Calculated properties

Task: estimate the r2SCAN+rVV10 result for the (100) surface of zinc-blende InAs in F-43m.
Answer: γ_surf 0.87 J m-2
In the lab, InAs (F-43m) shows a surface energy of 0.43 J/m² (single crystal, (110) face, indentation).

Task: estimate the r2SCAN meta-GGA result for InLiSi2N4 in I-4.
Answer: B0 175 GPa

Q: What does Boltzmann equation in r2SCAN+rVV10 give for ordered Hg0.25Cd0.75Se in I-42m?
A: The off-diagonal share of the lattice thermal conductivity at 300 K from r2SCAN Boltzmann transport is 9.63 %, the lattice thermal conductivity anisotropy ratio κ_max/κ_min at 300 K (BTE, r2SCAN) is 1.02, the minimum over directions of the lattice thermal conductivity κl at 300 K from r2SCAN Boltzmann transport is 1.07 W/(m·K), the r2SCAN+vdW average phonon linewidth-to-frequency ratio at 300 K is 3.3 % and the direction-averaged lattice contribution to the thermal conductivity at 300 K from Boltzmann transport theory at the r2SCAN level is 1.08 W/(m·K).

Q: What does r2SCAN+rVV10 give for the (101) surface of GeMo2O6 in P42/mnm?
A: The γ_surf is 1.89 J m-2.

Q: What does r2SCAN meta-GGA give for gadolinium gallium garnet in Ia-3d (remark: the magnetic order is undecided)?
A: The net magnetization is 0.00 μ_B/atom.

Q: What does r2SCAN meta-GGA give for titanium niobium nitride (Ti4NbN5) in I4/m?
A: The volume is 9.8 Å³ per atom.

Task: estimate the HSE06 hybrid DFT result for magnesium zirconium tantalum oxide (Mg2ZrTa2O9) in R-3c.
Answer: net magnetization 0.00 μ_B/atom

Q: What does r2SCANh give for praseodymium neodymium tungsten nitride (PrNdW2N6) in R3 (remark: 4f levels left out)?
A: The calculated band gap is 2.24 eV.

Task: estimate the r2SCAN+rVV10 result for InGaTe2 in Cm.
Answer: r2SCAN phonon thermal conductivity in the a direction at 300 K from Boltzmann transport theory 1.38 W/(m·K), lattice thermal conductivity along the b axis at 300 K (BTE, r2SCAN) 6.05 W/(m·K), lattice thermal conductivity κL in the c direction at 300 K from the phonon BTE with the r2SCAN functional 1.79 W/(m·K), mean free path above which phonons carry half of the heat at 300 K (Boltzmann transport, r²SCAN) 46.1 nm, isotropic average of the lattice thermal conductivity tensor at 300 K without isotopic disorder (phonon Boltzmann equation, r2SCAN meta-GGA) 3.25 W/(m·K) and four-phonon scattering fraction for heat-carrying modes at 300 K from the Boltzmann transport equation with r2SCAN 9.5 %

Task: estimate the r2SCAN meta-GGA result for a (11-20)-oriented Mg2YBaLi3Sb4 surface in P3m1.
Answer: γ_surf 0.64 J m-2

Task: estimate the r2SCAN+rVV10 result for sodium tin sulfide (NaSnS2) in R-3m.
Answer: shear modulus μ 28 GPa and E 70 GPa

Task: estimate the HSE06 hybrid DFT result for Bi12PbO20 sillenite.
Answer: volume 16.6 Å³ per atom
Measurements on it find a volume of 16.52 Å³/atom (293 K, diffraction).

Q: What does r2SCAN meta-GGA give for Pd4Ti2CaSrSb4 in I-4?
A: The ρ is 7.05 g/cc, the ΔE vs. competing phases is 31 meV atom⁻¹ and the crystal binding energy relative to isolated atoms is 4.12 eV/atom.

Task: estimate the r2SCAN meta-GGA result for LiK3GeO4 in P2_1/c.
Answer: volume 15.9 Å³ per atom

Q: What does r2SCAN+rVV10 give for BeSnN2 in I-42d?
A: The ρ is 5.91 g/cc and the crystal binding energy relative to isolated atoms is 4.74 eV/atom.

Task: estimate the r2SCAN+rVV10 result for magnesium beryllium sulfide (MgBe2S3) in R3m.
Answer: B0 79 GPa

Task: estimate the r2SCAN+DMFT at 600 K with no U on the anions result for titanium niobium oxide (TiNbO4) in Pnc2 (double counting: following, bands: r2scan, kelvin: 600, wavelength: 633).
Answer: DMFT reflectance at 633 nm 16 %, optical absorption coefficient α at λ = 633 nm (DMFT) 6.4 per μm, optical absorption edge of the insulator at α = 5 μm⁻¹ from dynamical mean-field theory 0.9 eV and fraction of incident solar energy absorbed by the 200 nm insulating layer in DMFT 60 %

Q: What does r2SCAN+rVV10 give for vanadium molybdenum oxide (V2Mo2O11) in P1?
A: The shear modulus μ is 48 GPa and the E is 125 GPa.

Q: What does r2SCAN meta-GGA give for Fe2CoPt intermetallic in P4/mmm?
A: The shear modulus μ is 85 GPa and the E is 224 GPa.

Q: What does r2SCAN meta-GGA give for zinc vanadium nitride (ZnV4N3) in P-6m2?
A: The calculated band gap is 0.00 eV.

Task: estimate the r2SCAN meta-GGA result for AgGa2AsS2 in I-4m2.
Answer: net magnetization 0.00 μ_B/atom

Task: estimate the HSE06+D3 result for iodine monobromide in Cmcm (no spin).
Answer: calculated smallest direct gap 2.57 eV and ρ 4.81 g/cc
In experiments on IBr (orthorhombic, Cmc21), the density is 4.3 g/cm³ (298 K).

Q: What does r2SCAN meta-GGA give for Ca3ReN3 in Cmcm?
A: The volume is 15.8 Å³ per atom.

Q: What does perturbation theory (r2SCAN) give for indium oxide (In16O17) in Cm (temperature: 900, bands: hse06, carriers: electrons, doping: 19)?
A: The electronic dielectric constant supplied to AMSET is 5.0.